SevenNet-0 (machine-learned potential) run on alpha-elemental gallium (remark: doubtful: it relaxed to a cell whose proportions differ from the given one's by over 8%) finished: volume per atom = 20.3 A^3/atom; vs measured: volume 19.47 Å³/atom (diffraction)
DFT (PBEsol) run on tetragonal HfSnS4 (P-4m2) finished: crystal density = 5.657 g/cm³, nearest-neighbor distance averaged over all atoms = 2.497 Å, cell parameter a = 4.323 Å, lattice parameter c = 6.683 Å, average of the 2 shortest interatomic distances from the S site = 2.497 Å
DFT (PBE) run on ScLa2AlO6 (R3) finished: volume per atom = 13.6 A^3/atom
hybrid DFT (HSE06) run on tetragonal cuprous mercuric iodide, +2.4% uniaxial strain along [110], other dimensions held finished: computed band gap E_g = 1.70 eV; vs measured: Cu2HgI4 (I-42m): band gap 1.96 eV (film, optical measurement)